We ran DFT-r2SCAN on a 2D sheet of MoReS<sub>4</sub> (constrained to the MoReSe<sub>4</sub> lattice) and found that its work function is 4.59 eV.
When Cd2As2O7 (C2/m) is measured, the volume is 13.55 Å³/atom (293 K, diffraction). When thortveitite-type Cd<sub>2</sub>As<sub>2</sub>O<sub>7</sub> (space group C2/m) is calculated with revPBE+D3(BJ), the volume is 14.2 Å³ per atom.
We ran rigid-ion Morse (force field) on ordered Ba<sub>0.5</sub>Sr<sub>0.5</sub>ZrO<sub>3</sub> (space group Amm2) (remark: doubtful; without LO-TO splitting) and found that its highest zone-center phonon frequency is 871 cm⁻¹.
When Ag5Al3 (space group C2) is calculated with PET-OMat-S (machine-learned potential), the volume is 16.9 Å³ per atom.
We ran GFN1-xTB (tight binding) on ordered Sn<sub>0.2</sub>Si<sub>0.8</sub>C (space group P3m1) ((0001) biaxial strain, ε = +1.6%) and found that its energy relative to the unstrained cell is 8.922 meV/atom and its mean in-plane stress, positive in tension is 7.460 GPa.
We ran DFT-PBE on InCuH2O2 (space group P-4m2) (at 8 GPa) and found that its volume is 10.2 Å³ per atom.
When InB<sub>5</sub>P<sub>6</sub> (space group P-62m) is calculated with PBE+D3(BJ), the density is 2.907 g/cm³, the mean distance to the nearest neighbour is 1.912 Å, the lattice constant a is 5.839 Å, the lattice constant c is 6.862 Å and the mean distance from the In site to its 3 nearest neighbours is 2.302 Å.
Measurements on Ni2Si (anti-PbCl2 type, low-temperature form, Pnma) find a formation enthalpy of -132 kJ/mol (298 K). We ran DFT-PBE on theta-Ni<sub>2</sub>Si and found that its formation energy is -0.50 eV per atom.
When InGaN2 (space group P-4m2) (-0.5% biaxial strain in the (001) plane) is calculated with GFN1-xTB (tight binding) (remark: without LO-TO splitting), the highest zone-center phonon frequency is 440 cm⁻¹.
We ran vdW-DF-C09 on WVC2 (space group Pmm2) (-1.5% biaxial strain in the (100) plane) and found that its density of states within about 0.2 eV of the Fermi level is 0.693 states/eV per atom, its mean Fermi velocity is 3.196 10⁵ m/s, its energy relative to the unstrained cell is 9.661 meV/atom and its mean in-plane stress, positive in tension is -11.29 GPa.
We ran DFT-PBE on CdHgSSe (space group P3m1) (+0.75% uniaxial strain along [11-20]) and found that its lattice constant a is 4.309 Å, its lattice constant c is 7.045 Å, its density is 6.182 g/cm³, its mean distance to the nearest neighbour is 2.622 Å, its shortest distance from Se to its first shell of neighbours is 2.684 Å and its longest distance from Se to its first shell of neighbours is 2.703 Å.
We ran vdW-DF-cx on ZrMn<sub>4</sub>Al<sub>8</sub> (space group I4/mmm) (under 8 GPa pressure) and found that its density of states within about 0.4 eV of the Fermi level is 0.608 states/eV per atom.
Experiment gives unstrained FeB (Pnma) an ordered moment of 1.1 μB (for Fe, 4 K, magnetisation). When FeB (space group Pnma) (-4.5% axial strain in the [100] direction) is calculated with WC, the density of states within about 0.2 eV of the Fermi level is 0.724 states/eV per atom, the spin polarisation near the Fermi level is -77.22 % and the largest spin moment on one atom is 1.150 μB.
When C<sub>5</sub>Si<sub>7</sub> (space group Cm) is calculated with DFT-PBE, the density of states within about 0.4 eV of the Fermi level is 0.094 states/eV per atom.
When MgSiN2 (wurtzite-derived orthorhombic, Pna21) is measured, the highest zone-centre phonon is 1026 cm⁻¹ (powder, Raman). When chalcopyrite MgSiN2 (space group I-42d) is calculated with DFT-PBEsol (remark: without LO-TO splitting), the highest zone-center phonon frequency is 868 cm⁻¹.
We ran rev-vdW-DF2 on TiSn<sub>2</sub>SSe<sub>5</sub> (space group P3m1) (+3% axial strain in the [11-20] direction) and found that its energy relative to the unstrained cell is 5.423 meV/atom and its uniaxial stress, positive in tension is 2.518 GPa.
Experiment gives AlAs (F-43m) a shear modulus of 42.4 GPa and a Young's modulus of 116 GPa. When wurtzite AlAs (space group P6<sub>3</sub>mc) is calculated with SCAN, the shear modulus (Hill average) is 43.98 GPa, the Young's modulus (Hill average) is 110.8 GPa, the elastic constant C11 is 141.8 GPa, the elastic constant C12 is 51.76 GPa and the elastic constant C13 is 35.26 GPa.
We ran DFT-PBEsol on Ti<sub>2</sub>N<sub>2</sub>S (space group Cmc2<sub>1</sub>) (under 4 GPa pressure) and found that its longest distance from N to its first shell of neighbours is 1.890 Å and its change in volume is -9.329 %.
When Cs<sub>3</sub>BrI<sub>2</sub> (space group P4/mmm) ((001) biaxial strain, ε = +1.5%) is calculated with DFT (LDA), the hole mass (harmonic mean over directions) is 1.084 m_e, the energy relative to the unstrained cell is 2.159 meV/atom and the mean in-plane stress, positive in tension is 0.553 GPa.
When Sr2ZnS3 (space group Pnma) (-2.4% biaxial strain in the (001) plane) is calculated with HSE06@PBE, the calculated band gap is 3.55 eV.
When ordered InGa<sub>0.5</sub>Al<sub>0.5</sub>O<sub>3</sub> (space group P-6m2) (+2.4% axial strain in the [0001] direction) is calculated with HSE06@PBE, the calculated smallest direct gap is 3.657 eV.
We ran DFT-PBE on NiCoAl<sub>2</sub> (space group P4/mmm) (constrained to the RuCoAl<sub>2</sub> lattice) and found that its density of states within about 0.2 eV of the Fermi level is 0.417 states/eV per atom, its mean Fermi velocity is 5.221 10⁵ m/s, its spin polarisation near the Fermi level is 20.29 % and its largest spin moment on one atom is 0.636 μB.
When SnSi5Ge5C (space group Pm) is calculated with GFN1-xTB (tight binding), the volume is 21.2 Å³ per atom.
When ordered BaHf<sub>0.5</sub>Zr<sub>0.5</sub>O<sub>3</sub> (space group P4/mmm) is calculated with DFT (LDA), the mean electron effective mass is 0.47 electron masses.